SrCO3 (R3m); r²SCAN (remark: without LO-TO splitting); highest-frequency Γ mode without LO–TO splitting: 1437 cm-1 [experiment: SrCO3 (Pnma): highest zone-centre phonon 1546 cm⁻¹ (298 K, Raman spectroscopy)]
CsNaPbF6 (F-43m); r²SCAN (remark: without LO-TO splitting); highest-frequency Γ mode without LO–TO splitting: 512 cm-1
Rb2NaInF6 (Fm-3m); HSE (remark: without LO-TO splitting); highest-frequency Γ mode without LO–TO splitting: 507 cm-1
KNaB10C2 (I4mm); r²SCAN (remark: without LO-TO splitting); highest-frequency Γ mode without LO–TO splitting: 1308 cm-1
pyrochlore Bi2Pt2O7; GGA-PBEsol (remark: without LO-TO splitting); highest-frequency Γ mode without LO–TO splitting: 633 cm-1
orthorhombic LaYO3 (Pnma); r²SCAN (remark: without LO-TO splitting); highest-frequency Γ mode without LO–TO splitting: 608 cm-1
Li3ScBr6 (C2/m); r²SCAN (remark: without LO-TO splitting); highest-frequency Γ mode without LO–TO splitting: 323 cm-1
CaSbS2I (C2/m); r2SCAN+rVV10 (remark: without LO-TO splitting); highest-frequency Γ mode without LO–TO splitting: 325 cm-1
natisite-type Li2TiSiO5; r²SCAN (remark: without LO-TO splitting); highest-frequency Γ mode without LO–TO splitting: 1007 cm-1
Ra2SrCl6 (P-3m1); r2SCAN+rVV10 (remark: without LO-TO splitting); highest-frequency Γ mode without LO–TO splitting: 196 cm-1
LiBeAs (P4/nmm); r²SCAN (remark: without LO-TO splitting); highest-frequency Γ mode without LO–TO splitting: 570 cm-1
KAuPo2 (P4/mbm); r2SCAN+rVV10 (remark: without LO-TO splitting); highest-frequency Γ mode without LO–TO splitting: 153 cm-1
LiAg(SO4)2 (P21/c); r²SCAN (remark: without LO-TO splitting); highest-frequency Γ mode without LO–TO splitting: 1317 cm-1
TlAlF4 (C2/c); HSE (remark: without LO-TO splitting); highest-frequency Γ mode without LO–TO splitting: 654 cm-1
Ba2PbZrO6 (R32); r²SCAN (remark: without LO-TO splitting); highest-frequency Γ mode without LO–TO splitting: 759 cm-1
NaAcS2 (P3m1); r²SCAN (remark: without LO-TO splitting); highest-frequency Γ mode without LO–TO splitting: 262 cm-1
LiBi3S5 (C2/m); r2SCAN+rVV10 (remark: without LO-TO splitting); highest-frequency Γ mode without LO–TO splitting: 366 cm-1
PbP2O6 (C2); r²SCAN (remark: without LO-TO splitting); highest-frequency Γ mode without LO–TO splitting: 1242 cm-1
CsLuS2 (P63/mmc); r2SCAN+rVV10 (remark: without LO-TO splitting); highest-frequency Γ mode without LO–TO splitting: 294 cm-1
K2AgNbO4 (Amm2); r²SCAN (remark: without LO-TO splitting); highest-frequency Γ mode without LO–TO splitting: 769 cm-1
HgTeO3 (Aem2); r2SCAN+rVV10 (remark: without LO-TO splitting); highest-frequency Γ mode without LO–TO splitting: 699 cm-1
CoTeCl (C2/m); r2SCAN+rVV10 (remark: without LO-TO splitting); highest-frequency Γ mode without LO–TO splitting: 284 cm-1
Rb2Sr2W3O12 (R-3m); r²SCAN (remark: without LO-TO splitting); highest-frequency Γ mode without LO–TO splitting: 955 cm-1
Al2TeSe4 (I4/m); r2SCAN+rVV10 (remark: without LO-TO splitting); highest-frequency Γ mode without LO–TO splitting: 418 cm-1
CaZrF6 (Cmme); r²SCAN (remark: without LO-TO splitting); highest-frequency Γ mode without LO–TO splitting: 594 cm-1 [experiment: CaZrF6 (Fm-3m): highest zone-centre phonon 637 cm⁻¹ (powder, 295 K, micro-Raman)]
K2MoO4 (C2/m); r²SCAN (remark: without LO-TO splitting); highest-frequency Γ mode without LO–TO splitting: 910 cm-1
Rb3Ta3O6(BO3)2 (P-62m); r²SCAN (remark: without LO-TO splitting); highest-frequency Γ mode without LO–TO splitting: 1298 cm-1
BaCdO2 (Pnma); r²SCAN (remark: without LO-TO splitting); highest-frequency Γ mode without LO–TO splitting: 484 cm-1
Ge3Br4Cl2 (P-1); r2SCAN+rVV10 (remark: without LO-TO splitting); highest-frequency Γ mode without LO–TO splitting: 253 cm-1
RbGeI3 (Cc); r2SCAN+rVV10 (remark: without LO-TO splitting); highest-frequency Γ mode without LO–TO splitting: 168 cm-1
K3Ti2O4F3 (Fmm2); r2SCAN+rVV10 (remark: without LO-TO splitting); highest-frequency Γ mode without LO–TO splitting: 586 cm-1
K4P3H7 (R3); r²SCAN (remark: without LO-TO splitting); highest-frequency Γ mode without LO–TO splitting: 2358 cm-1